Compound & Space group & Method & Remark & Result & experiment \\
\hline
α-La$_{2}$S$_{3}$ & - & GGA-PBE & - & atomic volume 25 Å^3/atom & volume = 25.78 Å³/atom (diffraction) \\
2-MnP$_{4}$ & - & HSE06 hybrid DFT & - & net magnetic moment μ 0.0 μB per atom & - \\
monoclinic Cu$_{2}$GeS$_{3}$ & Cc, No. 9 & GGA-PBEsol & - & a-axis lattice constant 6.385 angstrom; cell length b 11.127 angstrom; c 6.420 angstrom; interaxial angle β 109.13 deg & a = 5.3 Å (on the paper's own axes) \\
SbAs & R3m, No. 160 & r2SCANh & - & atomic volume 27 Å^3/atom & SbAs (R-3m): volume = 25.35 Å³/atom (diffraction) \\
AuIn2 & Fm-3m & BEEF-vdW & - & a-axis lattice constant 6.806 angstrom & a = 6.502 Å (fluorite) \\
NaCl-type BaS & - & vdW-DF-cx & - & a-axis lattice constant 6.343 angstrom & a = 6.386 Å (powder, XRD) \\
orthorhombic PdS$_{2}$ & - & RPBE & it relaxed far from the starting structure & atomic volume 31 Å^3/atom & volume = 18.99 Å³/atom (diffraction) \\
alpha-La & - & r2SCAN meta-GGA & - & second-order elastic constant C$_{33}$ 45.8 GPa; second-order elastic constant C$_{44}$ 11.0 GPa; second-order elastic constant C$_{66}$ 11.0 GPa & - \\
PtSe$_{2}$ & P-3m1, No. 164 & GGA-PBE & it relaxed far from the starting structure; without LO-TO splitting & ω$_{max}$(Γ) 222 cm⁻¹ & - \\
orthorhombic YTiO$_{3}$ & - & GGA-PBEsol & - & bulk modulus B$_{0}$ 200 GPa & bulk modulus = 163 GPa (orthorhombic perovskite (GdFeO3 type), 295 K, synchrotron powder XRD in diamond-anvil cell) \\
CuHg(SeO$_{3}$)$_{2}$ & P2$_{1}$/c, No. 14 & GGA-PBEsol & - & spin contribution to the Cu magnetic moment 0.59 μB & - \\
B27 FeB & - & revPBE & - & second-order elastic constant C$_{33}$ 485 GPa; second-order elastic constant C$_{44}$ 201 GPa; second-order elastic constant C$_{66}$ 187 GPa & - \\